compound, symmetry, system, observed, functional, remark, result
Ba3PtAu2As3, R32, -, -, PET-MAD-S 1.6 (machine-learned potential), -, arithmetic mean of the Voigt and Reuss shear moduli 30.70 GPa; modulus of elasticity (Hill average) 77.93 GPa; maximum phonon frequency at Γ (simulation cell) 191.3 cm^-1; mixing energy relative to BaAuAs and BaPtAs in the P-6m2 structure 0.250 meV per atom; Voigt-Reuss-Hill Poisson ratio ν_VRH 0.269; longitudinal wave velocity of the polycrystalline aggregate 3.410 km/s
Cu2Sc2SeSTe2, C2, -, -, r²SCAN+D3(BJ)-ATM, -, enthalpy of formation -1.07 eV/atom
trigonal Sn3Pb3Si2, "P3m1, No. 156", -, -, HSE06, -, calculated band gap Eg 0.00 eV
rhombohedral CuAlSi2O6, "R32, No. 155", -, -, optB86b-vdW, doubtful, directional harmonic mean hole mass ⟨1/mh*⟩⁻¹ 2.955 m_e
TiNbMo3Al, Amm2, -, -, PET-MAD-S 1.6 (machine-learned potential), without LO-TO splitting, highest phonon wavenumber at q = 0 (without LO–TO splitting) 335 cm^-1
Ti6O, P-31m, +2% uniaxial strain along [11-20], "unstrained Ti6O (P-31m): a = 5.13, c = 4.74 Å (diffraction)", r2SCAN, -, unit-cell parameter a 5.096 Å; unit-cell parameter c 4.712 Å; crystallographic density Dx 4.685 g cm⁻³; average nearest-neighbour interatomic distance 2.090 Å; minimum distance from Ti to its nearest neighbors 2.081 Å; d_max from Ti to its first coordination shell 2.111 Å
trigonal Mg2CdO3, "P-3m1, No. 164", -1.6% isotropic strain within the (10-10) plane, -, PBEsol, -, average volume per atom 10.4 Å^3/atom
Cd3ZnSe3Te, Pm, -0.8% biaxial strain in the (010) plane, -, HSE06, -, calculated band gap Eg 1.62 eV